DFT results

Formula; Space group; System; Theory; Remark; Result; lab value
Mn2MgSe2Te; Imm2, #44; at the lattice parameters of MgZn2Se2Te; PET-OMat-S (machine-learned potential); -; frequency of the lowest Γ-point optical mode (negative values denote imaginary frequencies) 44.69 cm⁻¹; -
Zn2ScSbO6; R3, #146; -; r²SCAN; -; "unit cell dimension a 5.230 Å; lattice constant c 14.04 Å; density ρ 5.894 g/cm^3; average nearest-neighbor distance 1.990 Å; min. Sc–1NN distance 2.066 Å; longest Sc–X distance (X = first-shell neighbor) 2.158 Å"; -
AlB2-type CaSi2; -; under 2.5 GPa pressure; GGA-PBEsol; -; atomic volume 19.0 A^3/atom; CaSi2 (P-3m1) at ambient pressure: volume = 22.25 Å³/atom (diffraction)
β-cristobalite SiO2; I-42d, #122; +3.6% shear, axes [110] and [001]; GGA-PBEsol; -; "elastic strain energy 1.402 meV per atom; σ_shear 0.818 GPa"; -
Ru2Si3; I4/mmm, #139; -; MACE-MPA-0 (machine-learned potential); -; E_f -0.46 eV/atom; -
Sn2InAgBa; Imm2, #44; -; GGA-PBEsol; -; bulk modulus 51 GPa; -
CuAg2SbSe4; I-4, #82; -; r²SCAN; without LO-TO splitting; ω_max(Γ) 218 cm⁻¹; -
Ga2AlN2P; Imm2; +1.5% biaxial strain in the (100) plane, other dimensions held; r²SCAN; -; "elastic strain energy 6.942 meV per atom; avg. in-plane stress (+ = tension) 5.360 GPa"; -
sphalerite (ZnS); -; -2% uniaxial deformation along [001]; r2SCAN+D4; -; low-frequency dielectric constant 8.4; unstrained ZnS (β, F-43m): static permittivity = 8.3
tetragonal HfO2; -; (100)-plane biaxial strain: +2.4%; rev-vdW-DF2; -; atomic volume 11.3 A^3/atom; unstrained HfO2 (P21/c): volume = 11.53 Å³/atom (diffraction)
MgCaSbCl; R-3m, #166; -; r2SCAN+D3(BJ); -; electron effective mass 0.35 m0; -
InAgZr6; Pm-3, #200; -; GGA-PBEsol; -; electrical resistivity at 300 K 41.2 μΩ·cm; -
AlRuCl6; R-3m, #166; +2% uniaxial deformation along [0001]; DFT-LDA; not the ground state; net magnetization 0.00 μ_B/atom; -
TiGe2O6; P-31m; -; GGA-PBEsol; -; electron effective mass 1.16 m0; -
zinc-blende BeS; F-43m; -; HSE03; -; calculated E_gap 3.85 eV; band gap = 5.5 eV
InYS2; R-3m, #166; -; WC; -; atomic volume 24.4 A^3/atom; -
Sn3Zn4GeN8; P1, #1; -; PET-MAD-S 1.6 (machine-learned potential); -; E_f -0.19 eV/atom; -
GaCuNiPd; I-4m2, #119; -; r²SCAN; -; atomic volume 12.6 A^3/atom; -
Cr2WNi9; P-3m1; -; r²SCAN; -; net magnetization 0.53 μ_B/atom; -
SrCaSeTe; R3m; -; HSE; -; calculated direct band gap 3.297 eV; -
GaCu2BTe4; I-4, #82; -; r²SCAN; -; atomic volume 24.4 A^3/atom; -
OsTiP; P-62m, #189; -; r2SCAN+rVV10; -; mean density of states in a window of roughly ±0.2 eV centred on EF 0.669 states/eV per atom; -
TaRhO4; Cmmm, #65; -; HSE; doubtful; calculated direct band gap 1.293 eV; -
Hg4Se3Te; R3m, #160; -; PET-MAD-S 1.6 (machine-learned potential); -; atomic volume 31.2 A^3/atom; -